## MgCuAs (Pnma)
r²SCAN results
volume per atom: 16 A^3/atom
measured: volume = 16.40 Å³/atom (diffraction)

## calcium metaniobate (Pbcn, No. 60)
r²SCAN+rVV10 results
net magnetization: 0.0 μB/atom

## Cd2TeSe (I-42d, No. 122)
HSE results
net magnetization: 0.0 μB/atom

## AgAu3S2 (R-3m, No. 166)
r²SCAN results
rigidity modulus: 4 GPa
modulus of elasticity in tension: 12 GPa